GeSi8C3 (P3m1), neutral Si vacancy (site 8 of 8), 36-atom cell / DFT (PBE) / electronic density of states near the Fermi level (within about 0.4 eV): 0.195 states/eV per atom
3C-SiC (F-43m, No. 216), phosphorus-for-silicon substitution, 1 of 16 replaced / DFT (PBEsol) / lattice constant a: 4.354 angstrom / mean dopant-site bond length (CN = 4): 1.821 angstrom / relative variation of the volume per atom: -0.836 %
beta-Fe₂BaS₄ (I4/m, No. 87), neutral interstitial barium, 28-atom cell, chemical potentials of the pure elements / SCAN (remark: doubtful: it includes the strain energy of another functional's geometry) / defect formation energy: -0.9 eV
trigonal MoZrS₃Te (P3m1, No. 156), neutral tellurium antisite on the molybdenum site, 24-atom cell, chemical potentials of the pure elements / DFT-LDA (remark: doubtful: it includes the strain energy of another functional's geometry) / defect formation energy: 4.9 eV
rhombohedral MnS (R-3m, No. 166), neutral vacancy on the manganese sublattice, 28-atom supercell, Mn-rich conditions / DFT (PBE) / defect formation energy: 1.0 eV
rhombohedral ordered Ga₀.₅Al₀.₅N (R3m, No. 160), tin-for-gallium substitution (site 2 of 4), 8.33% Sn-doped / r2SCAN meta-GGA / calculated widest band gap in the vicinity of the Fermi level: 2.347 eV / calculated HOMO-LUMO gap: 0.000 eV
In2Ga3AlAs6 (P1), neutral As-on-In antisite (site 2 of 2), 24-atom cell, from the pure elements / r2SCAN meta-GGA / defect formation energy: 1.9 eV
tetragonal LaGeSi (100) surface (I-4m2, No. 119), film thickness 4.3 Å / DFT (PBE) / specific surface energy: 0.9 J/m²
tetragonal ZnTl₂GeSe₄ (I-42m, No. 121) / DFT (PBEsol) / lattice constant a: 7.925 angstrom / lattice parameter c: 6.386 angstrom
monoclinic Ag₃CsS₂ (100) surface (C2/m, No. 12), film thickness 21.9 Å / DFT-LDA / conduction band minimum below the vacuum level: 3.8 eV
rhombohedral PbMgO₃ (11-20) surface (R3c, No. 161), film thickness 8.1 Å / DFT (PBEsol) / conduction band minimum below the vacuum level: 6.0 eV
orthorhombic MgSiN₂ / DFT-LDA / calculated min. direct gap: 4.553 eV [experiment: MgSiN2 (Pna21): smallest direct gap 6.35 eV (film, optical transmittance)]
rhombohedral AlGaNP (11-20) surface (R3m, No. 160), film thickness 5.1 Å / DFT-LDA / electronic density of states near the Fermi level (within about 0.2 eV): 0.365 states/eV per atom
monoclinic ordered Sn₀.₅SiGe₁.₅N₄ (Pm, No. 6) / DFT (PBEsol) / ρ: 4.900 g/cm3 / nearest-neighbor distance averaged over all atoms: 1.800 angstrom / lattice constant a: 7.869 angstrom / cell length b: 3.077 angstrom / lattice parameter c: 7.983 angstrom / β (conventional cell): 117.7 °
trigonal Sn₃Se₂Te (11-20) surface (P-3m1, No. 164), film thickness 8.7 Å / r2SCAN meta-GGA / nearest-neighbor distance averaged over all atoms: 2.796 angstrom / film thickness measured between the outermost atomic centers: 6.714 angstrom / min. internuclear distance: 2.747 angstrom
W2MoGeSi5 (Cm) / DFT (PBEsol) / ΔHf: -0.4 eV atom⁻¹
spinel Al₂MgS₄ / DFT (PBE) / average volume per atom: 19 Å3/atom [experiment: Al2MgS4 (Pnma): volume 19.10 Å³/atom (diffraction)]
Si3As4 (P-43m) / r2SCAN meta-GGA / longitudinal sound velocity vl (polycrystalline): 5.514 km/s / speed of sound (shear waves, polycrystal): 3.327 km/s / ΘD (elastic): 393.2 K
Mg2Zn3S5 (Cm), neutral Zn vacancy (site 2 of 3), 30-atom cell, from the pure elements / DFT (PBEsol) (remark: doubtful) / defect formation energy: 4.5 eV
tetragonal WAg₄O₄ (001) surface (I4/mmm, No. 139), film thickness 9.7 Å / revTPSS / calculated electronic band gap: 1.4 eV
orthorhombic GaIn₂As₂Sb (010) surface (Imm2, No. 44), film thickness 6.4 Å / HSE06+D3(BJ) / conduction band minimum below the vacuum level: 4.1 eV
monoclinic ordered Hf₀.₅Zr₀.₅SiO₄ (P2, No. 3) / SevenNet-0 (machine-learned potential) / ΔHf: -2.9 eV atom⁻¹
orthorhombic ordered Cs₀.₅K₀.₅AgO (Immm, No. 71) / mBJ / me*: 0.61 m_e
C1b MnNiSb (110) surface, film thickness 10.4 Å / DFT (PBE) / electronic density of states near the Fermi level (within about 0.2 eV): 0.357 states/eV per atom / max. atomic spin moment ms: 3.733 μB